Calculated properties

With PET-OMat-S (machine-learned potential), we obtain for trigonal WSiC2 (P3m1, No. 156) (biaxial ε_∥ = +0.75%, (0001) plane) a lowest optical phonon at the zone centre (negative if imaginary) of 145.3 cm⁻¹.

With DFT-PBEsol, we obtain for K2ThF6 (P-62m) a lowest optical phonon at the zone centre (negative if imaginary) of 58.55 cm⁻¹, a mean electronic relative permittivity of 2.372, a long-wavelength refractive index (mean over directions) of 1.540 and a birefringence (extraordinary less ordinary index) of 0.043. Measurements on K2ThF6 (phase not stated) find a refractive index of 1.463 (at 589 nm, least principal value).

With CHGNet 0.3.0 (machine-learned potential), we obtain for a 2D slab of C (+2% in-plane uniaxial strain perpendicular to the shortest lattice vector) a lowest optical phonon at the zone centre (negative if imaginary) of 469.9 cm⁻¹.

Calculations on 2H-SnS2 (P-3m1, No. 164) ([11-20] axis strained uniaxially by -2%) with PBE+D3(BJ) yield a lowest optical phonon at the zone centre (negative if imaginary) of 196.9 cm⁻¹, a mean electronic relative permittivity of 8.249 and a long-wavelength refractive index (mean over directions) of 2.872. In the lab, unstrained SnS2 (P-3m1) shows an electronic permittivity of 5.7 (along c) and a refractive index of 2.85 (in the basal plane).

Calculations on hexagonal ordered Ta0.4Nb0.6N (P-6m2, No. 187) with DFT-PBE yield a lowest optical phonon at the zone centre (negative if imaginary) of 89.16 cm⁻¹.

With DFT-PBEsol, we obtain for SrHfO3 (Imma) (+1% uniaxial strain along [100], other dimensions held) a lowest optical phonon at the zone centre (negative if imaginary) of 65.06 cm⁻¹, a mean electronic relative permittivity of 4.433 and a long-wavelength refractive index (mean over directions) of 2.105.

With DFT-PBEsol, we obtain for orthorhombic Cu2TiCo (Pmmm, No. 47) a lowest optical phonon at the zone centre (negative if imaginary) of 98.82 cm⁻¹.

With DFT-PBE, we obtain for B2 CoAl (Pm-3m) (+2% uniaxial strain along [111], other dimensions held) a lowest optical phonon at the zone centre (negative if imaginary) of 297.6 cm⁻¹.

With optB88-vdW, we obtain for 2H-WS2 (P63/mmc) (+3% biaxial strain in the (0001) plane, other dimensions held) a lowest optical phonon at the zone centre (negative if imaginary) of 20.86 cm⁻¹.

With DFT-PBE, we obtain for purple plague (Al2Au) a lowest optical phonon at the zone centre (negative if imaginary) of 218.9 cm⁻¹.

Calculations on trigonal ordered Ge0.75Sn0.25 (P-3m1, No. 164) (biaxial ε_∥ = -0.8%, (0001) plane) with DFT-PBEsol yield a lowest optical phonon at the zone centre (negative if imaginary) of 36.12 cm⁻¹.

Calculations on tetragonal MoHfN2 (P4/mmm, No. 123) (at the lattice parameters of HfZrN2) with DFT-r2SCAN yield a lowest optical phonon at the zone centre (negative if imaginary) of -111.6 cm⁻¹.

With DFT-r2SCAN, we obtain for Al6P2As3Sb (Cm) a lowest optical phonon at the zone centre (negative if imaginary) of 79.52 cm⁻¹.

With PBE+D3, we obtain for Li4PH (I41/a) a lowest optical phonon at the zone centre (negative if imaginary) of 97.46 cm⁻¹.

Calculations on rhombohedral CuLaNCl (R3m, No. 160) (external pressure of 3 GPa) with DFT-PBE yield a lowest optical phonon at the zone centre (negative if imaginary) of 97.27 cm⁻¹ and a mean electronic relative permittivity of 5.417.

Calculations on hexagonal close-packed Ir (external pressure of 10 GPa) with PET-OMat-S (machine-learned potential) yield a lowest optical phonon at the zone centre (negative if imaginary) of 118.9 cm⁻¹.

Calculations on ZnSiN2 (P3m1) (+3% biaxial strain in the (11-20) plane, other dimensions held) with PET-MAD-S 1.6 (machine-learned potential) yield a lowest optical phonon at the zone centre (negative if imaginary) of 179.1 cm⁻¹.

With PET-OMAD-S (machine-learned potential), we obtain for AuSn3 (Pm-3m) a lowest optical phonon at the zone centre (negative if imaginary) of -26.20 cm⁻¹.

With DFT (LDA), we obtain for cubic IrMo2 (Fm-3m, No. 225) (at the lattice parameters of Mo2Co) a lowest optical phonon at the zone centre (negative if imaginary) of 227.2 cm⁻¹.

With DFT-PBE, we obtain for alpha-cristobalite SiO2 (P4_12_12, No. 92) ([001] axis strained uniaxially by -0.5%) a lowest optical phonon at the zone centre (negative if imaginary) of 43.46 cm⁻¹ and a mean electronic relative permittivity of 2.227. When unstrained SiO2 (P43212) is measured, the electronic permittivity is 2.202 (along c).

Calculations on monoclinic CuIrTi2 (P2_1/m, No. 11) with PET-OMat-S (machine-learned potential) yield a lowest optical phonon at the zone centre (negative if imaginary) of 71.42 cm⁻¹.

Calculations on orthorhombic AlAuF4 (Cmmm, No. 65) with SevenNet-0+D3(BJ) (machine-learned potential) yield a lowest optical phonon at the zone centre (negative if imaginary) of -81.00 cm⁻¹.

Calculations on trigonal TaAlC2 (P3m1, No. 156) with PET-OMat-S (machine-learned potential) yield a lowest optical phonon at the zone centre (negative if imaginary) of 59.35 cm⁻¹.

With PET-OMAD-S (machine-learned potential), we obtain for a 2D slab of HfS2 (at the lattice parameters of PtS2) a lowest optical phonon at the zone centre (negative if imaginary) of 141.2 cm⁻¹.